Simulation summary

GW (G0W0@PBE) gives Ga2AlP3 (P3m1) a calculated minimum direct energy gap of 2.670 eV.

Experimentally, AgBr (phase not stated) has a smallest direct gap of 4.44 eV (4.2 K, exciton peak plus binding energy, optical absorption). GFN1-xTB (tight binding) predicts that zinc-blende AgBr has a calculated minimum direct energy gap of 2.607 eV.

When KCl (Fm-3m) at ambient pressure is measured, the band gap is 8.2 eV. GW (G0W0@PBE) predicts that rock-salt KCl (Fm-3m) (at 2 GPa) has a calculated minimum direct energy gap of 8.327 eV.

HSE06@PBE gives cristobalite-type BPO4 (I-4) a calculated minimum direct energy gap of 9.792 eV.

Experiment gives GaP (F-43m) a smallest direct gap of 2.74 eV. RPBE+D3+SOC gives 3C-GaP a calculated minimum direct energy gap of 2.056 eV.

As measured, CuGaO2 (Pna21) has a band gap of 1.47 eV (powder, diffuse reflectance absorption edge). HSEsol gives delafossite CuGaO2 (R-3m, no. 166) a calculated minimum direct energy gap of 3.739 eV.

Experimentally, unstrained AlP (zincblende, F-43m) has a smallest direct gap of 3.63 eV (4 K, optical). GW (G0W0@PBE) gives zinc-blende AlP (F-43m) (+1% uniaxial strain along [111]) a calculated minimum direct energy gap of 4.065 eV.

DFT-LDA gives BeZnS2 (P3m1, no. 156) (-1% uniaxial strain along [0001]) a calculated minimum direct energy gap of 3.297 eV.

HSEsol predicts that CaAl2Si2-type BaMg2As2 has a calculated minimum direct energy gap of 2.205 eV.

Experiment gives AgI (P63mc) a band gap of 2.8 eV. SCAN gives NaCl-type AgI a calculated minimum direct energy gap of 2.946 eV.

Measurements on CdS (P63mc) find a band gap of 2.42 eV. GGA-PBEsol predicts that greenockite (CdS) has a calculated minimum direct energy gap of 1.086 eV.

GW (G0W0@PBE) predicts that TiSiC2 (P-4m2, no. 115) (-3% biaxial strain in the (110) plane, other dimensions held) has a calculated minimum direct energy gap of 0.715 eV.

In experiments on SiC (F-43m), the smallest direct gap is 6.0 eV (cubic, 300 K). GFN1-xTB (tight binding) predicts that beta-SiC has a calculated minimum direct energy gap of 3.830 eV.

In experiments on Al0.5In0.5N (alloy, wurtzite, P63mc), the optical gap is 2.56 eV (film, sputtered on sapphire, degenerate n-type 10^20-10^21 cm-3, Burstein-Moss shifted). GGA-PBE predicts that InAlN2 (R-3m) has a calculated minimum direct energy gap of 2.386 eV.

As measured, C (diamond, Fd-3m) has a smallest direct gap of 7.4 eV (300 K). revTPSS predicts that hexagonal diamond (C) has a calculated minimum direct energy gap of 5.110 eV.

Experiment gives InP (F-43m) a band gap of 1.35 eV (sphalerite, at Γ). HSE gives zinc-blende InP (F-43m, no. 216) a calculated minimum direct energy gap of 1.465 eV.